First-principles data

Al₂CO (P6̄m2), (112̄0) slab, 6.9-Å-thick slab
functional: HSE06@PBE
calculated E_g: 3.23 eV

IrCuAl2 (P4/mmm), (110) surface, 8.4 Å film
functional: WC
calculated E_g: 0.00 eV

W4SSe7 (Cm), sheet, 1 layer
functional: rev-vdW-DF2
calculated E_g: 1.60 eV

ZnPS3 (C2/m), sheet, 3 layers
functional: BLYP+D3
calculated E_g: 2.23 eV
measured: bulk ZnPS3 (C2/m): band gap 3.3 eV (optical absorption)

Ge₃Sb₂Se₂STe₃ (Cm)
functional: HSE06
calculated E_g: 0.64 eV

α-Hg₂MoO₄ (C2/c), ultrathin sheet, layer number N = 1
functional: HSE06@PBE
calculated E_g: 3.53 eV

Ge₃Si (P6₃mc)
functional: HSE06@PBE
calculated E_g: 0.63 eV

LiNbO3 (C2/c)
functional: PBEsol
calculated E_g: 3.64 eV
measured: LiNbO3 (R3c): band gap 4.0 eV (approximate)

InAlN2 (Pna21), (010) surface, 10.0 Å film
functional: HSE06@PBE
calculated E_g: 2.37 eV
measured: Al0.5In0.5N (alloy, wurtzite, P63mc): optical gap 2.56 eV (film, sputtered on sapphire, degenerate n-type 10^20-10^21 cm-3, Burstein-Moss shifted)

η2-AlCu (C2/m)
functional: PBEsol
calculated E_g: 0.00 eV
measured: band gap 0 eV (metallic, no gap)

fluorite-type CoSi2 (Fm-3m), (311) surface, 8.0 Å film
functional: PBE
calculated E_g: 0.00 eV

Ga₃TeSe₂, ultrathin sheet
functional: PBEsol
calculated E_g: 1.51 eV